Simulation summary

* cubic BFO (BiFeO3) [No. 221]: PET-OMat-S (machine-learned potential) volume 12.2 Å^3/atom; vs measured: BiFeO3 (R3c): volume 12.48 Å³/atom (diffraction)
* rhombohedral Cu2NbBiO6 [No. 148]: SevenNet-l3i5 (machine-learned potential) volume 13.1 Å^3/atom
* trigonal Ga2NP [No. 156]: DFT (PBEsol) volume 15.5 Å^3/atom
* Pb2STe [C2/m], C2/m order: DFT (PBEsol) volume 29.4 Å^3/atom
* hexagonal LuAuGe [No. 186]: DFT (PBE) volume 20.5 Å^3/atom; vs measured: volume 19.68 Å³/atom (diffraction)
* hexagonal SrIn2 [No. 194], +1% uniaxial strain along [1-100]: DFT (PBE) volume 30.7 Å^3/atom
* trigonal Co2OTe [No. 156]: DFT (PBEsol) volume 14.7 Å^3/atom
* In2GaSb3N6 [Cm]: DFT (PBE) volume 19.0 Å^3/atom
* monoclinic TaNbCN [No. 6], -3% uniaxial strain along [100]: r2SCAN meta-GGA volume 13.5 Å^3/atom
* TaSi3C2Ge2 [P3m1], at 4 GPa: DFT (PBE) volume 14.1 Å^3/atom
* hexagonal elemental mercury (Hg) [No. 191]: SCAN volume 27.1 Å^3/atom; vs measured: Hg (P21/c): volume 45.13 Å³/atom (diffraction)
* cubic CsRbTeI6 [No. 216], +4.5% uniaxial strain along [001]: PET-OMat-S (machine-learned potential) volume 49.3 Å^3/atom
* hexagonal NbTiSi2 [No. 187]: SCAN volume 15.4 Å^3/atom
* tetragonal La3FeAl2O9 [No. 123]: MACE-MPA-0 (machine-learned potential) volume 11.5 Å^3/atom
* hexagonal tungsten dinitride (WN2) [No. 187], -1% uniaxial strain along [1-100]: DFT (PBE) volume 9.6 Å^3/atom; vs measured: unstrained WN2 (R-3m): volume 13.18 Å³/atom (diffraction)
* wurtzite indium(III) phosphide [No. 186]: GFN1-xTB (tight binding) volume 26.7 Å^3/atom; vs measured: InP (F-43m): volume 25.41 Å³/atom (diffraction)
* HfTiIr2Si4 [Pm]: MACE-MPA-0 (machine-learned potential) (remark: doubtful: it relaxed to a cell whose proportions differ from the given one's by over 8%) volume 14.8 Å^3/atom
* SrCaGaSbO6 [I-4]: MACE-MPA-0 (machine-learned potential) volume 12.4 Å^3/atom
* rhombohedral RuPt [No. 166], +0.5% biaxial strain in the (0001) plane: TPSS volume 14.5 Å^3/atom
* tetragonal Mn6GaSnC2 [No. 123]: SevenNet-0 (machine-learned potential) volume 11.6 Å^3/atom
* YGdO3 [P3m1], -2% uniaxial strain along [1-100]: DFT (PBEsol) volume 13.5 Å^3/atom
* tetragonal Sr2HfNbO6 [No. 87], -1.5% biaxial strain in the (100) plane: DFT (PBEsol) volume 13.0 Å^3/atom
* rhombohedral aluminium telluride (Al2Te3) [No. 146]: CHGNet 0.3.0+D3(BJ) (machine-learned potential) volume 30.4 Å^3/atom
* orthorhombic Ni5Al3 [No. 65]: EAM (force field) volume 11.2 Å^3/atom